{"formula": "indium oxide (In₂O₃)", "sg": "C2/m", "case": "(100)-oriented surface, 17.4 Å thick layer", "xc": "GGA-PBEsol", "E_vac − E_VBM [eV]": 6.43, "measured": "In2O3 (Ia-3): ionisation energy 8.15 eV"}
{"formula": "Mg₂GeO₄", "sg": "I-42d", "xc": "DFT-LDA", "remark": "doubtful: it includes the strain energy of another functional's geometry", "formation energy per atom [eV atom⁻¹]": -2.58}
{"formula": "(100)-oriented Cu2Sb-type Fe₂As surface", "case": "7.3 Å thick layer", "xc": "GGA-PBE", "mean density of states in a window of roughly ±0.2 eV centred on EF [states/eV per atom]": 0.846, "near-EF spin polarization [%]": -48.57, "largest single-site spin moment (m_max) [μ_B]": 2.593}
{"formula": "(110)-oriented B2 IrAl surface", "case": "14.8 Å thick layer", "xc": "GGA-PBE", "remark": "doubtful: it includes the strain energy of another functional's geometry", "surface energy [J/m^2]": 1.86}
{"formula": "Ge₂SSe", "sg": "Pmc2₁", "case": "2D form, 2L", "xc": "HSE06@PBE", "computed smallest valence-to-conduction band gap at the same k-point [eV]": 1.845, "measured": "bulk Ge2SSe (alloy, Pnma): smallest direct gap 1.38 eV (polarised absorption and photoreflectance)"}
{"formula": "hcp Cd", "sg": "P6₃/mmc", "case": "(0001) biaxial strain, ε∥ = +2%", "xc": "optB88-vdW", "mean density of states in a window of roughly ±0.4 eV centred on EF [states/eV per atom]": 0.328}
{"formula": "calcium tin telluride (CaSn₃Te₄)", "sg": "Pm-3m", "xc": "DFT-LDA", "formation energy per atom [eV atom⁻¹]": -0.65}
{"formula": "magnesium zinc oxide (Mg₂Zn₃O₅)", "sg": "Imm2", "xc": "r²SCAN", "a-axis length [Å]": 3.229, "cell parameter along the b axis [Å]": 16.09, "length of lattice vector c [Å]": 4.558}
{"formula": "PbSiGe2", "sg": "R3m", "case": "(11-20) surface, 6.2 Å film", "xc": "GGA-PBE", "computed band gap [eV]": 0.00}
{"formula": "yttrium scandium indium nitride (YScIn₂N₄)", "sg": "Cm", "xc": "PET-OMAD-S (machine-learned potential)", "bulk modulus B0 [GPa]": 171}
{"formula": "Ge3Si", "sg": "P63mc", "case": "(10-10) surface, 3.5 Å film, hydrogen-capped", "xc": "DFT-LDA", "EA [eV]": 3.52}
{"formula": "Ti2SiGe", "sg": "P2/m", "case": "neutral Ge vacancy, 24-atom cell, from the pure elements", "xc": "DFT-LDA", "remark": "doubtful: it includes the strain energy of another functional's geometry", "ΔEf [eV]": 2.22}
{"formula": "(001)-oriented rock-salt RbF surface", "sg": "Fm-3m", "case": "14.4 Å thick layer", "xc": "AM05", "E_vac − E_VBM [eV]": 5.35}
{"formula": "TiSnS₃Se", "sg": "P3m1", "case": "neutral sulfur vacancy defect (Vac_S) (site 1 of 3), 24-atom supercell at +1.6% equibiaxial strain parallel to (0001), pure elements as reservoirs", "xc": "PBE+D3(BJ)", "remark": "doubtful: the cells may differ in a second way, such as a distortion that only some of them made, so their differences needn't come from the stated change", "ΔEf [eV]": 1.84}
{"formula": "iridium cobalt silicide (IrCoSi₂)", "sg": "P2₁", "case": "(100)-oriented surface, 4.6 Å thick layer", "xc": "vdW-DF", "EA [eV]": 4.64}
{"formula": "GeSi₄", "sg": "R3m", "case": "neutral silicon vacancy defect (Vac_Si) (site 4 of 8), germanium-rich, 40 atoms/cell", "xc": "GGA-PBE", "remark": "doubtful: it includes the strain energy of another functional's geometry", "ΔEf [eV]": 2.82}